{"compound": "Sc₂ZnSi₂ (scandium zinc silicide)", "space_group": "#127", "method": "SG4", "mean atomic volume [Å^3/atom]": 16.8}
{"compound": "cubic BaF₂", "space_group": "#225", "system": "initial space group C2/m", "method": "DFT-HSE06", "remark": "doubtful: it includes the strain energy of another functional's geometry", "formation energy [eV/atom]": -4.04, "measured": "formation enthalpy = -4.1703 eV/atom (298 K)"}
{"compound": "Sc-Cu-Au compound ScCu₄Au", "space_group": "#216", "method": "DFT-HSE06", "remark": "without LO-TO splitting", "highest-frequency Γ mode without LO–TO splitting [cm-1]": 307}
{"compound": "NbSnSSe3", "space_group": "P3m1", "method": "r2SCAN+D3(BJ)", "mean atomic volume [Å^3/atom]": 23.4}
{"compound": "Zr₂Cu₂Si₂AsP", "space_group": "#99", "method": "AM05", "formation energy [eV/atom]": -0.76}
{"compound": "AuGeSb", "space_group": "P3m1", "method": "TPSS", "electronic density of states near the Fermi level (within about 0.4 eV) [states/eV per atom]": 0.453}
{"compound": "beta-ZrSi", "method": "PET-OMat-S (machine-learned potential)", "remark": "without LO-TO splitting", "highest-frequency Γ mode without LO–TO splitting [cm-1]": 385}
{"compound": "hexagonal Y₂O₃", "space_group": "#164", "method": "DFT-PBEsol", "direction-averaged lattice contribution to the thermal conductivity at room temperature [W/(m K)]": 5.782, "κL (⊥ c, 300 K) [W/(m K)]": 5.782, "lattice thermal conductivity in the c direction at room temperature [W/(m K)]": 5.781, "orientation-averaged phonon thermal conductivity at room temperature for isotopically pure material [W/(m K)]": 5.784, "measured": "Y2O3 (Ia-3): thermal conductivity = 13.4 W/(m K) (single crystal, undoped), thermal conductivity = 13.5 W/(m K) (approximate value), thermal conductivity = 13.6 W/(m K) (single crystal)"}
{"compound": "Ta-Ni-Ga compound TaNiGa", "space_group": "#216", "system": "-2% (001) biaxial strain", "method": "B1WC", "computed minimum vertical band gap [eV]": 0.532, "E(ε) − E(0) [meV per atom]": 14.40, "⟨σ∥⟩ (tension positive) [GPa]": -7.409}
{"compound": "TiAl", "space_group": "Fd-3m", "method": "MS2", "electronic density of states near the Fermi level (within about 0.2 eV) [states/eV per atom]": 0.897, "Fermi velocity averaged over the Fermi surface [10⁵ m/s]": 3.287, "spin polarisation near the Fermi level [%]": -24.64, "largest single-site spin moment (m_max) [Bohr magnetons]": 0.860}
{"compound": "ordered Ga₀.₂₅Al₀.₇₅N", "space_group": "#215", "system": "-0.75% (111) biaxial strain", "method": "r2SCAN-L", "mean atomic volume [Å^3/atom]": 10.5}
{"compound": "BaLaAgS₃ (barium lanthanum silver sulfide)", "space_group": "#63", "method": "OFR2", "remark": "doubtful: it includes the strain energy of another functional's geometry", "formation energy [eV/atom]": -1.85}
{"compound": "BaAlGaSe4", "space_group": "Ama2", "system": "-3% uniaxial strain along [001]", "method": "DFT-r2SCAN", "a [angstrom]": 11.57, "lattice constant b [angstrom]": 11.53, "cell length c [angstrom]": 6.064, "D_calc [g/cm³]": 4.513, "nearest-neighbor distance averaged over all atoms [angstrom]": 2.531, "minimum first-shell coordination distance d_min of Ga [angstrom]": 2.391}
{"compound": "NbMoSeTe₃", "space_group": "#156", "system": "-3% (0001) biaxial strain", "method": "N12-SX", "net magnetic moment μ [μB per atom]": 0.09}
{"compound": "BePb₄SSe₄", "space_group": "#160", "method": "DFT-PBEsol", "conduction-band effective mass [m0]": 0.54}
{"compound": "Ca₂SnTe₃ (calcium tin telluride)", "space_group": "#71", "method": "PET-OMAD-S (machine-learned potential)", "remark": "without LO-TO splitting", "highest-frequency Γ mode without LO–TO splitting [cm-1]": 182}
{"compound": "Hf-Pd-Ag compound Hf₂Pd₃Ag", "space_group": "#99", "system": "uniaxial strain ∥ [001]: +0.5%", "method": "PET-OMat-S (machine-learned potential)", "mean atomic volume [Å^3/atom]": 17.6}
{"compound": "SnSi₄C", "space_group": "#44", "system": "at a pressure of 12 GPa", "method": "r2SCAN+SOC", "mean atomic volume [Å^3/atom]": 16.8}
{"compound": "chalcopyrite CdSiAs₂", "method": "PET-OMAD-S (machine-learned potential)", "C44 [GPa]": 40.75, "νH": 0.293, "isotropic aggregate VP [km/s]": 4.587, "speed of sound (shear waves, polycrystal) [km/s]": 2.481, "θD from elastic constants [K]": 286.8}
{"compound": "K2CaCdSb2", "space_group": "P-4m2", "method": "PET-OMat-S (machine-learned potential)", "compression modulus [GPa]": 20}
{"compound": "MgIr3", "space_group": "Imm2", "method": "DFT-HSE06", "electronic density of states near the Fermi level (within about 0.4 eV) [states/eV per atom]": 0.392}
{"compound": "In4SbP3", "space_group": "Cm", "method": "DFT-r2SCAN", "formation energy [eV/atom]": -0.29}
{"compound": "Zr-Ru-In compound Zr₂RuIn", "space_group": "#123", "system": "keeping the Zr₂FeIn lattice", "method": "DFT-PBEsol", "nearest-neighbor distance averaged over all atoms [angstrom]": 2.835, "avg. NN distance at the Ru site (8 neighbors) [angstrom]": 2.752}
{"compound": "tetragonal zircon BiVO₄", "space_group": "#141", "system": "+0.75% (001) biaxial strain", "method": "DFT-r2SCAN", "mean atomic volume [Å^3/atom]": 14.5, "measured": "unstrained BiVO4 (I41/amd): volume = 14.63 Å³/atom (diffraction)"}
{"compound": "BaSr₂CaSe₄ (barium strontium calcium selenide)", "space_group": "#10", "method": "DFT (LDA)", "computed minimum vertical band gap [eV]": 1.910}
{"compound": "Ti-W-Ru compound Ti₄WRu₃", "space_group": "#139", "method": "DFT-PBEsol", "remark": "without LO-TO splitting", "highest-frequency Γ mode without LO–TO splitting [cm-1]": 347}
{"compound": "ordered Mg₀.₅Zn₀.₅S", "space_group": "#122", "method": "MS1", "computed minimum vertical band gap [eV]": 3.463}
{"compound": "CsAuZnTe2", "space_group": "Cmme", "method": "DFT-HSE06", "remark": "without LO-TO splitting", "highest-frequency Γ mode without LO–TO splitting [cm-1]": 191}
{"compound": "AgBO₂", "space_group": "#15", "method": "DFT (LDA)", "computed band gap [eV]": 1.64}
{"compound": "Ti3S5O", "space_group": "P31m", "method": "r2SCAN+D3(BJ)", "formation energy [eV/atom]": -1.83}
{"compound": "BeMg₃STe₃", "space_group": "#160", "method": "DFT-r2SCAN", "hole eff. mass (directional harmonic avg.) [m0]": 0.572}
{"compound": "Cd5HgS4Te2", "space_group": "P1", "method": "PET-MAD-S 1.6 (machine-learned potential)", "formation energy [eV/atom]": -0.63}